First-principles data

PET-OMat-S (machine-learned potential) gives tetragonal Ag2BeS4Sn (I-42m, #121) a V/N of 21.5 Å³/atom.

DFT-PBEsol gives wurtzite AlP (P63mc) (+0.8% biaxial strain in the (0001) plane) a V/N of 20.7 Å³/atom.

LAK gives rhombohedral lithium indium oxide (LiInO2) (R-3m, #166) a V/N of 11.2 Å³/atom.

hybrid DFT (HSE06) gives stannite copper cadmium tin sulfide (+2.4% uniaxial strain along [100]) a V/N of 21.6 Å³/atom.

optB88-vdW predicts that CO2 (C2) (-1% biaxial strain in the (001) plane) has a V/N of 9.2 Å³/atom. In experiments on unstrained CO2 (Pa-3), the volume is 14.82 Å³/atom (150 K, diffraction).

MACE-MPA-0 (machine-learned potential) predicts that orthorhombic strontium orthoplumbate (Sr2PbO4) (Pbam, #55) has a V/N of 16.1 Å³/atom. Experiment gives Sr2PbO4 (Pbam) a volume of 15.47 Å³/atom (diffraction).

DFT (LDA) predicts that orthorhombic ordered K0.5Na0.5Mg0.5Zn0.5P (Pmm2, #25) has a V/N of 20.7 Å³/atom.

r2SCAN+SOC gives orthorhombic Ge2Pb (Imm2, #44) a V/N of 28.5 Å³/atom.

hybrid DFT (HSE06) predicts that orthorhombic Bi3Ca2Cd2K4Sb (Fmm2, #42) has a V/N of 36.4 Å³/atom.

DFT-PBEsol gives rhombohedral ordered ZnS0.25Se0.5Te0.25 (R3m, #160) a V/N of 22.9 Å³/atom.

r2SCAN+rVV10 gives orthorhombic FeHfMnP2 (F222, #22) a V/N of 12.6 Å³/atom.

r2SCAN+SOC gives tetragonal AsBSi2 (I-42d, #122) (+1% biaxial strain in the (100) plane) a V/N of 16.5 Å³/atom.

DFT (r2SCAN) predicts that trigonal BaIO6Rh (P312, #149) has a V/N of 15.3 Å³/atom.

r2SCAN+rVV10 gives tetragonal CuHgNaSe4Sn (I-4, #82) (-2.4% biaxial strain in the (110) plane) a V/N of 26.3 Å³/atom.

r2SCAN+SOC predicts that trigonal N4TiVZr2 (P3m1, #156) has a V/N of 10.5 Å³/atom.

r2SCAN-L gives trigonal C5Mo2Si2Ti (P3m1, #156) a V/N of 11.9 Å³/atom.